{"compound": "rock salt KCl", "experiment": "volume 30.94 Å³/atom (diffraction)", "method": "PBE", "volume [Å³ per atom]": 32.5}
{"compound": "InGaAsSb", "space_group": "Pmm2", "system": "-2.4% biaxial strain in the (001) plane", "method": "PET-MAD-S 1.6 (machine-learned potential)", "volume [Å³ per atom]": 27.9}
{"compound": "Nb4TiCN4", "space_group": "R3m", "method": "r²SCAN", "volume [Å³ per atom]": 10.6}
{"compound": "TaCr5N6", "space_group": "P-6m2", "system": "-1.5% (0001) biaxial strain", "method": "PBE", "volume [Å³ per atom]": 8.4}
{"compound": "BaFeSTe", "space_group": "Pmm2", "method": "PET-OMat-S (machine-learned potential)", "remark": "doubtful: it relaxed to a cell whose proportions differ from the given one's by over 8%", "volume [Å³ per atom]": 28.1}
{"compound": "Pt5S4", "space_group": "P21/c", "method": "PET-OMAD-S (machine-learned potential)", "volume [Å³ per atom]": 16.4}
{"compound": "PbFCl-type SrFBr", "system": "uniaxial strain ε = -2% along [110]", "method": "PBE", "volume [Å³ per atom]": 22.7}
{"compound": "Ta6NbC7", "space_group": "R-3m", "method": "PET-MAD-S 1.6 (machine-learned potential)", "volume [Å³ per atom]": 11.1}